Simulation summary

We ran optB88-vdW on ordered NiGe₀.₅Si₀.₅ in P2₁/m and found that its near-Fermi-level density of states (DOS, window half-width ≈ 0.2 eV) is 0.314 states/eV per atom. When intermetallic Ru₃CoNi₈ in Pmmm is calculated with DFT (PBE), the total magnetic moment per atom is 0.34 Bohr magnetons per atom. When ordered CoNiGe₀.₅Si₁.₅ in Pm (uniaxial strain ∥ [001]: +2%) is calculated with MACE-MPA-0 (machine-learned potential), the mean atomic volume is 12.3 Å^3/atom. When Pb₃STe₂ in Cmmm is calculated with optB86b-vdW (remark: doubtful: it includes the strain energy of another functional's geometry), the energy difference ΔE with respect to the I4/mmm ordered configuration is 14.18 meV/atom. We ran DFT (r2SCAN) on intermetallic HfNi₃ in P6₃/mmc and found that its near-Fermi-level density of states (DOS, window half-width ≈ 0.4 eV) is 0.188 states/eV per atom. When Si5Ge4Sn in R3m (at 2 GPa) is calculated with DFT-LDA, the mean atomic volume is 21.6 Å^3/atom. We ran DFT (PBEsol) on intermetallic Au₅Pd₃Sn₈ in P-3m1 ((0001)-plane biaxial strain: -1.5%) and found that its mean atomic volume is 21.0 Å^3/atom. We ran DFT (PBE) on MoRu2Al in Fm-3m (remark: without LO-TO splitting) and found that its maximum zone-center phonon frequency (no LO-TO splitting) is 307 cm⁻¹. When HfBaO₂S in P4/mmm is calculated with MACE-MPA-0 (machine-learned potential), the mean atomic volume is 18.3 Å^3/atom. We ran DFT (PBE) on ordered Ga₀.₆Al₀.₄Sb in R3m (uniaxial strain ∥ [11-20]: +3%) and found that its mean atomic volume is 30.6 Å^3/atom. We ran SCAN on HfNbN2 in C2 and found that its near-Fermi-level density of states (DOS, window half-width ≈ 0.4 eV) is 0.315 states/eV per atom. When intermetallic TiCu in P4/nmm is calculated with PET-MAD-S 1.6 (machine-learned potential), the mean atomic volume is 14.1 Å^3/atom. As measured, it has a volume of 14.22 Å³/atom (diffraction). When Cu3Au-type Ir₃Zr is calculated with DFT (PBE), the unit cell dimension a is 3.978 Å, the ρ_calc is 17.62 g/cm3, the mean NN distance is 2.813 Å, the minimum distance from Ir to its nearest neighbors is 2.813 Å and the longest Ir–neighbour distance in the first coordination sphere is 2.813 Å. Measurements on Ir3Zr (Pm-3m) find a = 3.943 Å (Cu3Au type). We ran DFT (PBEsol) on ScGaAl2O6 in Cm (on the lattice of GdGaAl2O6) and found that its mean NN distance is 1.885 Å and its average of the 4 shortest interatomic distances from the Sc site is 2.006 Å. When Nb₄TaCN₄ in P3m1 is calculated with DFT (PBEsol), the near-Fermi-level density of states (DOS, window half-width ≈ 0.2 eV) is 0.308 states/eV per atom. We ran DFT (PBE) on Ir2PtNiSi4 in Pm (-1.6% biaxial strain in the (100) plane) (remark: doubtful) and found that its E_strain is 7.816 meV/atom. We ran SevenNet-0 (machine-learned potential) on CaZn₅O₆ (calcium zinc oxide) in R3 and found that its c44 is 34.22 GPa, its ν (Hill average) is 0.368, its polycrystalline longitudinal sound velocity is 5.662 km s⁻¹, its isotropic aggregate V_S is 2.590 km s⁻¹ and its θ_D from the mean sound velocity is 368.3 K. We ran DFT (PBE) on intermetallic PtCuSn₂ in Pnnm ((001)-plane biaxial strain: +3%) and found that its unit cell dimension a is 5.453 Å, its b is 7.322 Å, its c-axis length is 4.106 Å, its ρ_calc is 10.05 g/cm3, its mean NN distance is 2.727 Å and its minimum distance from Pt to its nearest neighbors is 2.727 Å. When ordered PtIrGe₀.₅Si₁.₅ in Pm is calculated with DFT (PBEsol), the formation energy is -0.71 eV atom⁻¹. We ran DFT (PBE) on Nb₂RuIrO₈ (niobium ruthenium iridium oxide) in Cmmm and found that its mean atomic volume is 11.5 Å^3/atom. We ran rVV10 on Nb₅P₆ (niobium phosphide) in P6₃/mcm and found that its mean atomic volume is 17.6 Å^3/atom. We ran DFT (PBE) on NaSb (sodium antimonide) in P6₃/mmc (starting from the NiAs-type structure) and found that its near-Fermi-level density of states (DOS, window half-width ≈ 0.2 eV) is 0.529 states/eV per atom and its total energy with respect to the P21/c structure is 490.8 meV/atom. When CrO3 in Ama2 (+0.8% biaxial strain in the (010) plane) is calculated with DFT-LDA, the mean atomic volume is 12.7 Å^3/atom. In experiments on unstrained CrO3 (Ama2), the volume is 14.71 Å³/atom (diffraction). When Hf₂ZrNiSi₄ (hafnium zirconium nickel silicide) in Pm (uniaxial strain ∥ [010]: +2%) is calculated with MACE-MPA-0 (machine-learned potential), the E_strain is 2.893 meV/atom and the longitudinal stress in uniaxial tension (+) or compression (−) is 2.818 GPa. When ordered Mg₀.₅Zn₀.₅O in P-4m2 ((100)-plane biaxial strain: +1.2%) is calculated with HSE06@PBE, the computed smallest valence-to-conduction band gap at the same k-point is 3.488 eV. In experiments on Mg0.5Zn0.5O (alloy, P63mc), the band gap is 4.5 eV (film). When μ-Co₇Mo₆ ((0001)-plane biaxial strain: +1.6%) is calculated with SevenNet-l3i5 (machine-learned potential), the mean atomic volume is 13.0 Å^3/atom. Measurements on unstrained Co7Mo6 (R-3m) find a volume of 12.90 Å³/atom (diffraction). We ran LDA+SOC on antifluorite SnMg₂ in Fm-3m (at a pressure of 3 GPa) (remark: doubtful) and found that its near-Fermi-level density of states (DOS, window half-width ≈ 0.2 eV) is 0.088 states/eV per atom. We ran GLLB-SC on BeZnTe₂ (beryllium zinc telluride) in P3m1 and found that its electron band mass is 0.35 mₑ. We ran DFT (r2SCAN) on TaVMoO8 in Cm (at 2.5 GPa) and found that its harmonic mean of the directional hole effective masses is 2.180 mₑ. When fluorite-type Ga₂Pt in Fm-3m is calculated with rev-vdW-DF2, the computed band gap is 0.00 eV. In experiments on Ga2Pt (Fm-3m), the band gap is 0 eV (CaF2 type, a metal, no gap). We ran PET-OMat-S+D3(BJ) (machine-learned potential) on SnGeSiN₄ in Cm and found that its bulk modulus K is 220 GPa. We ran DFT (r2SCAN) on intermetallic Re₂Co₄TlGa in R-3m (at the lattice parameters of Mn₂Co₄TlGa) and found that its near-Fermi-level density of states (DOS, window half-width ≈ 0.2 eV) is 0.430 states/eV per atom, its spin polarisation near the Fermi level is 56.52 % and its largest atomic spin magnetic moment is 1.527 Bohr magnetons.